Calculated properties

magnesium cadmium zinc telluride Mg<sub>2</sub>CdZn<sub>2</sub>Te<sub>5</sub> (space group No. 119) | DFT (LDA) | calculated smallest direct gap: 1.147 eV
mercuric telluride (space group No. 136) | Stillinger-Weber (force field) | volume: 36.3 Å³ per atom; vs measured: HgTe (F-43m): volume 33.70 Å³/atom (diffraction)
cesium sodium tungsten fluoride Cs<sub>2</sub>NaWF<sub>6</sub> (space group No. 225), neutral sodium self-interstitial, periodic cell with 30 atoms | DFT (r2SCAN) (remark: doubtful: the average over energy may be far from the value at the Fermi level itself, and can even change the other way) | density of states within about 0.4 eV of the Fermi level: 0.731 states/eV per atom
intermetallic Mg<sub>2</sub>Y<sub>2</sub>Cu (space group No. 72), (1 0 0) face, 12.7 Å slab | DFT-PBEsol | work function: 2.96 eV
cesium palladium hydride Cs<sub>2</sub>PdH<sub>4</sub> (space group No. 136), neutral vacant hydrogen site (site 2 of 2), periodic cell with 28 atoms | hybrid DFT (HSE06) | mean outward shift of the defect site's first shell of neighbours: 0.041 Å | largest shift of a host atom: 0.059 Å
vanadium carbide V<sub>3</sub>C (space group No. 62), (0 1 0) face, 13.1 Å slab | hybrid DFT (HSE06) | density of states within about 0.2 eV of the Fermi level: 0.528 states/eV per atom
calcium gold antimonide Ca<sub>2</sub>Au<sub>6</sub>Sb (space group No. 164), (10-10) face, 5.5 Å slab | HISS | calculated band gap: 0.00 eV
HgTl4S2 (space group P-1), (100) surface, 15.5 Å film | MS-PBEl | electron affinity: 3.04 eV
hafnium zinc carbide Hf<sub>2</sub>ZnC (space group No. 166), (11-20) face, 6.5 Å slab | DFT (r2SCAN) | surface energy: 2.41 J/m²
tungsten titanium tin sulfide WTi<sub>2</sub>SnS<sub>8</sub> (space group No. 12) | MS0 | density of states within about 0.4 eV of the Fermi level: 0.342 states/eV per atom
TaRb<sub>3</sub>Se<sub>3</sub>Te (space group No. 36) | PET-OMAD-S+D3(BJ) (machine-learned potential) | formation energy: -0.96 eV per atom
intermetallic IrNi<sub>4</sub> (space group No. 87) | PET-OMat-S (machine-learned potential) | shear modulus (Hill average): 98.21 GPa | Young's modulus (Hill average): 256.6 GPa | elastic constant C11: 323.4 GPa | elastic constant C12: 158.0 GPa | elastic constant C13: 180.5 GPa | elastic constant C33: 304.4 GPa